Simulation summary

ScInCO (space group P63mc, No. 186)
functional: DD-PBE0
theoretical band gap: 1.5 eV

hcp Ar (space group P63/mmc, No. 194), at 4 GPa
functional: HSE06+D3
theoretical band gap: 10.9 eV
experimental value: Ar (Fm-3m) at ambient pressure: band gap 14.15 eV